Simulation summary

Experimentally, ZnSiO3 (C2/c) has a volume of 11.05 Å³/atom (diffraction). We ran r2SCAN meta-GGA on ilmenite-type zinc metasilicate (space group No. 148) and found that its mean atomic volume is 9.0 A^3/atom.
When a (100) slab of tetragonal AlAgGeSe₄ (space group No. 82) is calculated with r2SCAN meta-GGA, the surface energy γ is 0.59 J/m².